DFT results

lanthanum bismuth indium oxide (LaBiIn2O6) [Imm2] by PBEsol => lowest optical phonon at the zone centre (negative if imaginary) -88.30 cm⁻¹, mean electronic relative permittivity 5.736, long-wavelength refractive index (mean over directions) 2.395
GaAl6P4As3 [R3m] by PBEsol => volume 21 Å³ per atom
gold lithium fluoride (AuLiF6) [R-3], in the unit cell of AuAgF6 by PBEsol (remark: doubtful: two programs disagree under PBEsol) => calculated band gap 2.1 eV
hcp Co [P63/mmc] by PET-OMat-S (machine-learned potential) => volume 11 Å³ per atom [observed: volume 11.08 Å³/atom (diffraction)]